DFT results

Formula  Symmetry  System  Functional  Remark  net magnetic moment μ [μ_B/atom]  expt.
Nb2MoCo(110)  P4/mmm, No. 123  d_slab = 6.7 Å  DFT (PBEsol)  -  0.06  -
Na3CrO4(100)  I-42m, No. 121  d_slab = 12.5 Å  r2SCAN+rVV10  -  0.12  -
ZrVS4  Pc, No. 7  -  r2SCAN+SOC  -  0.17  -
FeCo3Ni8(10-10)  P-31m, No. 162  d_slab = 3.7 Å  GAM  -  1.23  -
BaCoO2(10-10)  P3121, No. 152  d_slab = 16.4 Å  DFT (r2SCAN)  -  0.75  -
Fe3Co2Ga  C2/m, No. 12  -  hybrid DFT (HSE06)  -  2.13  -
TaFeSi  Pnma  (100) surface, 12.2 Å film  DFT (LDA)  doubtful: the result may owe much to the strain of another method's geometry  0.15  -
CoNi2Sn4(110)  C2/m, No. 12  d_slab = 3.8 Å  hybrid DFT (HSE06)  doubtful  0.30  -
PuB12  Fm-3m  (001) surface, 7.4 Å film  DFT (r2SCAN)  -  0.47  -
MnCr2TeO8(010)  Cmmm, No. 65  d_slab = 9.6 Å  DFT (r2SCAN)  not the ground state  0.75  -
Pu3Ga  Pm-3m, No. 221  -  PBEsol+SOC  not the ground state  3.52  -
SrLaNiO4(100)  I4mm, No. 107  d_slab = 5.7 Å  hybrid DFT (HSE06)  -  0.14  -
MnIr4  I4/m, No. 87  -  BLYP  not the ground state  0.56  -
FeNiSe4  C2/m, No. 12  nanosheet, 2-layer  PBEsol+SOC  -  0.25  -
SrCo2O3  Cmmm, No. 65  -  DFT (r2SCAN)  -  0.42  -
CrFe4Al6  Immm, No. 71  -  DFT (PBEsol)  -  0.46  -
Heusler TiCo2Al  Fm-3m, No. 225  -  OFR2  -  0.25  saturation moment per atom 0.1875 μB (5 K, SQUID magnetometry)
FeCo2Ni(110)  P4mm, No. 99  d_slab = 5.2 Å  HISS  -  1.91  -
Fe3Ir  Pmmn, No. 59  -  DFT (r2SCAN)  doubtful: it relaxed to a cell whose proportions differ from the given one's by over 8%  2.37  -
Ce3Pt4Ge2Si2  Immm  -  DFT (PBEsol)  -  0.05  -
TiIn  -  (001) film, about 10 Å thick ({10-10} on the underlying hexagonal axes), with Cd for the outermost In  DFT (r2SCAN)  -  0.78  -
ScVO3(11-20)  R-3, No. 148  d_slab = 7.7 Å  hybrid DFT (HSE06)  -  0.40  -
Mn2Rh3Ge(010)  Cmmm, No. 65  d_slab = 12.8 Å  DFT (PBEsol)  -  1.42  -
Mn6BSi2  P-62m, No. 189  -  DFT (r2SCAN)  -  1.99  -
RuNbO4(110)  I41md, No. 109  d_slab = 9.6 Å  hybrid DFT (HSE06)  -  0.17  -
NbCo6Al5(010)  Cmmm, No. 65  d_slab = 12.2 Å  DFT (PBEsol)  -  0.00  -
MgV4S8  F-43m  (001) surface, 9.7 Å film  hybrid DFT (HSE06)  -  0.46  -
MnPt5Ni6(010)  Cmmm, No. 65  d_slab = 5.6 Å  DFT (PBEsol)  -  0.63  -
LiUN2  I41/amd  -  DFT (r2SCAN)  -  0.25  -
V5RuFe4  P4/mmm  (101) surface, 8.5 Å film  DFT (r2SCAN)  doubtful: the cells may be in different spin or electronic states, so their differences needn't come from the stated change  0.66  -
FePd5  Cmmm  -  DFT (r2SCAN)  -  0.86  -
PrTiGe  P4/nmm, No. 129  -  DFT (r2SCAN)  doubtful: the cell isn't fully relaxed  1.56  -